SrFe2ZrO6 (P4/mmm), at 6 GPa by LDA → relative change in volume ΔV/V_0 -2.461 %
GaInBSb3 (No. 8) by PBE → mass density 5.638 g/cm3, mean nearest-neighbour distance 2.519 Å, lattice parameter a 22.84 Å, length of lattice vector b 4.197 Å, c-axis length 6.890 Å, lattice angle β of the conventional cell 90.12 degrees
K3W4O12 (Im-3m), +2% uniaxial strain along [001] by PBEsol → cell volume per atom 13 Å^3/atom
δ′-NbN (P63/mmc), started as P63/mmc by r²SCAN → E_form -1.4 eV per atom; vs observed: NbN (ε, hexagonal, P63/mmc): formation enthalpy -234 kJ/mol
WSi2 (No. 225) by rSCAN (remark: doubtful: it includes the strain energy of another functional's geometry) → energy relative to the MoSi2-type phase 881.9 meV/atom
Sn2CuAg (No. 51) by RPBE → DOS near E_F (about ±0.2 eV) 0.387 states/eV per atom
Pb2SnTiO6 (Pmm2) by MACE-MPA-0 (machine-learned potential) → cell volume per atom 14 Å^3/atom
Al2GaB2As5 (No. 44), -2% axial strain in the [100] direction by HSE06 → calculated bandgap energy 1.1 eV
21R-SiC (R3m), +2% biaxial strain in the (0001) plane, other dimensions held by PBEsol → reciprocal of the direction-averaged inverse hole effective mass 0.500 m₀, energy difference ΔE with respect to the unstrained lattice 14.88 meV/atom, average of the two in-plane principal stresses (tension taken as positive) 11.11 GPa; vs observed: unstrained SiC (phase not stated): hole mass 1 m_e
Li6PAs (P-6m2) by LDA (remark: doubtful: it includes the strain energy of another functional's geometry) → E_form -0.8 eV per atom
zinc-blende HgSe by SCAN → cell volume per atom 29 Å^3/atom; vs observed: volume 27.98 Å³/atom (diffraction)
VSiC2 (P63mc), on the lattice of TaSiC2 by PBE → DOS near E_F (about ±0.2 eV) 0.589 states/eV per atom
Sn3HfO8 (No. 65), at a pressure of 1.5 GPa by HSE06 → calculated bandgap energy 2.4 eV
TaVO4 (No. 119), -3% biaxial strain in (110), no Poisson relaxation by LAK → calculated bandgap energy 0.0 eV
GaAlO3 (No. 155) by PBE → mass density 5.101 g/cm3, mean nearest-neighbour distance 1.914 Å, lattice parameter a 4.941 Å, c-axis length 13.37 Å, mean Al-site bond distance (CN = 6) 1.944 Å
PtNi3 (No. 187), at the lattice parameters of Ni3Fe by SCAN → DOS near E_F (about ±0.2 eV) 1.542 states/eV per atom, mean magnitude of the group velocity on the Fermi surface 2.376 10⁵ m/s, spin polarization near E_F -81.02 %, maximum site-projected spin moment 0.842 μ_B